Q: What does band alignment in G0W0 (on r²SCAN's bands) give for the (100) face of lead tellurite [I4mm] (atoms: as cut)?
A: The ionisation energy by G0W0 is 6.43 eV and the electron affinity by G0W0 is 3.45 eV.

Q: What does r2SCAN meta-GGA give for InAlS₃ [Cc]?
A: The net moment is 0.00 μB per atom.

Q: What does r2SCAN meta-GGA give for Ce(TeO3)2 [P21/c]?
A: The volume is 15.5 Å³ per atom.
Measurements on Ce(TeO3)2 (P21/c) find a volume of 15.12 Å³/atom (diffraction).

Q: What does r²SCAN+rVV10 give for Tl₂Zn₃O₄ [C2/c]?
A: The density is 8.20 g/cm³, the energy above competing phases is 101 meV/atom and the cohesive energy is 3.59 eV/atom.